DFT results

monoclinic ordered SnS1.5Se0.5 in Cm, No. 8, Cm order with 33% unlike pairs
functional: r2SCAN+rVV10
energy relative to the Cm order with 38% unlike pairs: -0.846 meV/atom

Na2NdBiSb in P4/nmm
functional: PBE
net moment: 0.71 μB per atom

trigonal ordered CdPbS1.5Se0.5 in P3m1, No. 156
functional: PBE0
computed smallest direct gap: 2.870 eV

Gd3CeO4 in Amm2, at 5 GPa
functional: r²SCAN
computed band gap: 0.00 eV

monoclinic PtPdAu2 in P2/m, No. 10
functional: PBE
shortest distance from Pt to its first shell of neighbours: 2.860 Å
longest distance from Pt to its first shell of neighbours: 2.866 Å

CoC2N2S2, sheet
functional: MACE-MPA-0 (machine-learned potential)
remark: without LO-TO splitting
top optical phonon: 2098 cm⁻¹

monoclinic ordered HgS0.5Se0.5 in Cm, No. 8, +2.4% biaxial strain in the (001) plane
functional: Stillinger-Weber (force field)
energy relative to the unstrained cell: 7.752 meV/atom
mean in-plane stress, positive in tension: 1.912 GPa

InS, two-dimensional crystal, +0.5% biaxial strain in its plane
functional: rSCAN
electron affinity: 3.71 eV

Hf2ZrS2Se4, two-dimensional crystal, +1.5% uniaxial strain in its plane, at right angles to a shortest lattice vector
functional: PBEsol
hole mass (harmonic mean over directions): 0.187 m_e
energy relative to the unstrained cell: 1.862 meV/atom
uniaxial stress, positive in tension: 1.011 N/m

rhombohedral WZr4C5 in R-3m, No. 166
functional: PBE
volume: 12.3 Å³ per atom

Sr2RhO4 in I4/mmm, at 6 GPa
functional: PET-OMat-S (machine-learned potential)
volume: 13.4 Å³ per atom

rock-salt LaN in Fm-3m, No. 225, +1% biaxial strain in the (001) plane
functional: r²SCAN
energy relative to the unstrained cell: 2.560 meV/atom
mean in-plane stress, positive in tension: 2.292 GPa

orthorhombic ordered Zr0.5Ti0.5O2 in Pmn2_1, No. 31, +2% biaxial strain in the (001) plane
functional: PBE
remark: doubtful
hole mass (harmonic mean over directions): 2.526 m_e

HfCr in P-6m2
functional: PBEsol
energy of formation: 0.53 eV per atom

orthorhombic MnSnO4 in Cmmm, No. 65
functional: mBJ
net moment: 0.50 μB per atom

HfCoNiSi2 in I-4m2, -1% uniaxial strain along [110]
functional: PET-OMat-S (machine-learned potential)
volume: 13.4 Å³ per atom

As2Te3, two-dimensional crystal, +2.4% biaxial strain in its plane
functional: PBE+D3(BJ)
electron affinity: 4.50 eV

monoclinic V2TaWC4 in C2/m, No. 12
functional: PET-OMat-S (machine-learned potential)
lowest optical phonon at the zone centre (negative if imaginary): -98.69 cm⁻¹

monoclinic Mo3Ag in P2/m, No. 10
functional: RPBE
energy of formation: 0.42 eV per atom

Nb2W2S4Te3Se, sheet
functional: LDA
density of states within about 0.2 eV of the Fermi level: 0.662 states/eV per atom

trigonal PtCuAl3 in P-3m1, No. 164
functional: SevenNet-l3i5 (machine-learned potential)
elastic constant C44: 26.17 GPa
Poisson's ratio (Hill average): 0.380
longitudinal speed of sound in a polycrystal: 4.845 km/s
transverse speed of sound in a polycrystal: 2.129 km/s
elastic Debye temperature: 285.5 K

rhombohedral ordered Si0.5Ge0.5 in R-3m, No. 166
functional: GFN1-xTB (tight binding)
elastic constant C44: 34.23 GPa

orthorhombic BaSr2Ti3O9 in Cmmm, No. 65
functional: WC
mean electron mass: 0.54 electron masses

monoclinic Ti4NiCu3Al4 in Pm, No. 6, +1.5% biaxial strain in the (001) plane, other dimensions held
functional: PBE
density of states within about 0.4 eV of the Fermi level: 0.841 states/eV per atom
spin polarisation near the Fermi level: 3.44 %
largest spin moment on one atom: 0.845 μB
energy relative to the unstrained cell: 5.721 meV/atom
mean in-plane stress, positive in tension: 4.243 GPa

rhombohedral Ir4Cd in R-3m, No. 166, +0.75% biaxial strain in the (0001) plane
functional: LAK
density of states within about 0.2 eV of the Fermi level: 0.867 states/eV per atom

monoclinic ordered GaP0.5As0.25Sb0.25 in Cm, No. 8
functional: PBE
energy of formation: -0.29 eV per atom

rhombohedral MgSnAs2 in R3m, No. 160
functional: SCAN
remark: doubtful
density of states within about 0.2 eV of the Fermi level: 0.041 states/eV per atom

WMoSe4 in P-6m2, +1.5% biaxial strain in the (0001) plane
functional: GFN1-xTB (tight binding)
volume: 19.9 Å³ per atom

zinc-blende InSb in F-43m, No. 216
functional: PBE
volume: 37.0 Å³ per atom
experiment: volume 33.98 Å³/atom (diffraction)

GeBi2Se2Te2, two-dimensional crystal
functional: LDA
remark: doubtful
ionization potential: 5.37 eV

rhombohedral KBe2BO3F2 in R-3c, No. 167
functional: PBEsol
computed band gap: 6.22 eV
experiment: KBe2BO3F2 (R32): optical gap 8.43 eV (UV absorption edge)

monoclinic NaHSeO4 in P2_1/c, No. 14, +2.4% uniaxial strain along [001]
functional: r²SCAN
longest distance from O to its first shell of neighbours: 1.651 Å
mean transverse strain: -0.677 %